{"compound": "hexagonal ordered In0.5Ga0.5S", "space_group": "P-6m2, No. 187", "method": "PBE+D3(BJ)", "hole effective mass (harmonic mean over directions) [m₀]": 0.368, "isotropic shear modulus μ (Hill approximation) [GPa]": 17.71, "VRH-averaged elastic modulus E [GPa]": 44.78, "elastic stiffness constant C11 [GPa]": 87.40, "elastic stiffness constant C12 [GPa]": 26.78}
{"compound": "clinoenstatite (MgSiO3)", "space_group": "P21/c, No. 14", "system": "(010) biaxial strain, ε_∥ = +1.6%, ε_⊥ = 0", "method": "HSEsol", "computed lowest direct band-gap energy E_dir [eV]": 6.451, "experimental value": "unstrained MgSiO3 (enstatite, Pbca): band gap 8.8 eV (300 K, normal-incidence specular reflectance)"}
{"compound": "NiAs-type PtSn", "space_group": "P63/mmc", "system": "-2% uniaxial strain along [11-20]", "method": "DFT (PBEsol)", "length of lattice vector c [angstrom]": 5.450, "volumetric mass density [g/cm3]": 13.06, "nearest-neighbor distance averaged over all atoms [angstrom]": 2.731, "shortest Sn–neighbor distance in the first coordination shell [angstrom]": 2.737, "longest Sn–X distance (X = first-shell neighbor) [angstrom]": 2.740, "mean lateral strain ε_lat [%]": 0.774, "experimental value": "unstrained PtSn (NiAs type, P63/mmc): a = 4.103, c = 5.428 Å; unstrained PtSn (niggliite, nickeline group, P63/mmc): density 13.18 g/cm³"}
{"compound": "monoclinic MoPb2O5", "space_group": "C2/m, No. 12", "method": "DFT (PBE)", "computed lowest direct band-gap energy E_dir [eV]": 3.109}
{"compound": "trigonal PbSi3C2Ge2", "space_group": "P3m1, No. 156", "method": "DFT (PBEsol)", "volume per atom [Å3/atom]": 16.0}
{"compound": "monoclinic ReTaSe4", "space_group": "P2/m, No. 10", "method": "rev-vdW-DF2", "density of states N(E) averaged over approximately E_F ± 0.2 eV [states/eV per atom]": 0.332}
{"compound": "monoclinic Zn2As2O7", "space_group": "C2/m, No. 12", "system": "-1% strain applied along the [010] axis", "method": "DFT (PBE)", "volume per atom [Å3/atom]": 12.5, "experimental value": "unstrained Zn2As2O7 (C2/c): volume 12.13 Å³/atom (240 K, diffraction)"}
{"compound": "Cu2CoO2F", "space_group": "P-3m1", "method": "PBE+U", "volume per atom [Å3/atom]": 10.4}
{"compound": "orthorhombic Mn2Ru2SrO9", "space_group": "Cmcm, No. 63", "method": "PBE+U", "volume per atom [Å3/atom]": 13.9}
{"compound": "B1 AgI", "method": "DFT-LDA", "volume per atom [Å3/atom]": 25.7, "experimental value": "AgI (P6mm): volume 34.45 Å³/atom (diffraction)"}
{"compound": "tetragonal NbCrF6", "space_group": "I4/mmm, No. 139", "method": "r2SCAN meta-GGA", "cell parameter a [angstrom]": 5.653, "length of lattice vector c [angstrom]": 8.549, "volumetric mass density [g/cm3]": 3.147, "nearest-neighbor distance averaged over all atoms [angstrom]": 1.953, "shortest Nb–neighbor distance in the first coordination shell [angstrom]": 1.914, "longest Nb–X distance (X = first-shell neighbor) [angstrom]": 2.021, "experimental value": "a = 5.54, c = 8.453 Å (293 K, diffraction)"}
{"compound": "24R-SiC", "space_group": "R3m, No. 160", "system": "(0001) biaxial strain, ε_∥ = +1%, ε_⊥ = 0", "method": "Tersoff (force field)", "strain energy [meV atom⁻¹]": 3.842, "mean in-plane normal stress in the tension-positive convention [GPa]": 5.819}
{"compound": "rhombohedral Ta2CuInO6", "space_group": "R32, No. 155", "system": "constrained to the LiCuTa2O6 lattice", "method": "DFT (PBE)", "density of states at the Fermi level [states/eV per atom]": 0.048}
{"compound": "monoclinic ordered NiGe0.25Si0.75", "space_group": "Pm, No. 6", "method": "DFT (PBE)", "shortest Si–neighbor distance in the first coordination shell [angstrom]": 2.281, "longest Si–X distance (X = first-shell neighbor) [angstrom]": 2.745}
{"compound": "trigonal Sn2VS5Se", "space_group": "P3m1, No. 156", "system": "-0.8% strain applied along the [1-100] axis", "method": "DFT-LDA", "density of states N(E) averaged over approximately E_F ± 0.2 eV [states/eV per atom]": 0.251, "spin polarization around the Fermi energy [%]": 89.10, "highest spin moment of any atom [μB]": 1.147}
{"compound": "tetragonal InSc2Y2N5", "space_group": "I4/mmm, No. 139", "method": "DFT (PBE)", "volume per atom [Å3/atom]": 13.2}
{"compound": "rhombohedral ZrHfAl4C5", "space_group": "R3m, No. 160", "system": "ε_biax = -1% in the (11-20) plane", "method": "DFT (PBE)", "relative change in the (11-20) interplanar spacing [%]": 0.545}
{"compound": "cubic perovskite TiCaO3", "system": "at a pressure of 1.5 GPa", "method": "DFT (PBEsol)", "computed band gap [eV]": 1.90, "experimental value": "TiCaO3 (orthorhombic perovskite, Pnma) at ambient pressure: band gap 3.5 eV"}
{"compound": "CuAu-ordered GaSb0.5As0.5", "space_group": "P-4m2, No. 115", "system": "(001) biaxial strain, ε_∥ = +1%, ε_⊥ = 0", "method": "HSE06 hybrid DFT", "computed band gap [eV]": 0.28, "experimental value": "unstrained GaSb0.5As0.5 (alloy, F-43m): band gap 0.81 eV"}
{"compound": "rhombohedral Ni2TiBaSb2", "space_group": "R3m, No. 160", "system": "+1% strain applied along the [0001] axis", "method": "MACE-MPA-0 (machine-learned potential)", "strain energy [meV atom⁻¹]": 0.567, "uniaxial stress σ (positive in tension) [GPa]": 0.786}
{"compound": "rhombohedral ordered In0.5Ga1.5O3", "space_group": "R3, No. 146", "system": "ε_biax = -1% in the (0001) plane", "method": "PET-OMAD-S (machine-learned potential)", "strain energy [meV atom⁻¹]": 2.582, "mean in-plane normal stress in the tension-positive convention [GPa]": -4.086}
{"compound": "tetragonal AuCsCl3 perovskite", "space_group": "I4/mmm, No. 139", "system": "+0.8% strain applied along the [001] axis", "method": "DFT (PBEsol)", "remark": "without LO-TO splitting", "maximum zone-center phonon frequency (no LO-TO splitting) [cm⁻¹]": 332}
{"compound": "rhombohedral La2BiTiO6", "space_group": "R3, No. 146", "method": "LAK", "magnetic moment per atom [Bohr magnetons per atom]": 0.10}
{"compound": "orthorhombic CrSBr", "space_group": "Pmmn, No. 59", "system": "AFM, alternating (010) planes", "method": "LDA+U", "magnetic moment per atom [Bohr magnetons per atom]": 0.00, "experimental value": "CrSBr (orthorhombic layered van der Waals, Pmmn): saturation moment per atom 0.9167 μB (single crystal, in a saturating field, magnetization)"}
{"compound": "cubic CoP3", "space_group": "Im-3, No. 204", "system": "ε_biax = +0.75% in the (111) plane", "method": "DFT (PBE)", "remark": "doubtful", "density of states N(E) averaged over approximately E_F ± 0.4 eV [states/eV per atom]": 0.051}
{"compound": "alpha-quartz SiO2", "space_group": "P3221, No. 154", "system": "ε_biax = -0.5% in the (0001) plane", "method": "non-SCC DFTB (tight binding)", "volume per atom [Å3/atom]": 12.2, "experimental value": "unstrained SiO2 (P3121): volume 12.58 Å³/atom (diffraction)"}
{"compound": "trigonal Ti3Se5Te", "space_group": "P3m1, No. 156", "method": "r2SCAN+D3(BJ)", "density of states N(E) averaged over approximately E_F ± 0.2 eV [states/eV per atom]": 0.251}
{"compound": "tetragonal ZrPbO3", "space_group": "P4mm, No. 99", "method": "DFT (PBEsol)", "remark": "without LO-TO splitting", "maximum zone-center phonon frequency (no LO-TO splitting) [cm⁻¹]": 554}
{"compound": "Li3Fe3NbO8", "space_group": "R-3m", "system": "+1.5% uniaxial strain along [0001], other dimensions held", "method": "DFT (PBE)", "highest spin moment of any atom [μB]": 3.866, "strain energy [meV atom⁻¹]": 0.743, "uniaxial stress σ (positive in tension) [GPa]": 1.950}
{"compound": "orthorhombic ZnCd2SeTe2", "space_group": "Imm2, No. 44", "system": "ε_biax = +2% in the (100) plane", "method": "DFT (PBEsol)", "volume per atom [Å3/atom]": 30.7}
{"compound": "BaCaCd4Sb4", "space_group": "P2/m", "method": "DFT (PBE)", "volume per atom [Å3/atom]": 31.5}
{"compound": "monoclinic Ge3SSeTe", "space_group": "Cm, No. 8", "method": "PBE0@PBE", "computed lowest direct band-gap energy E_dir [eV]": 1.471}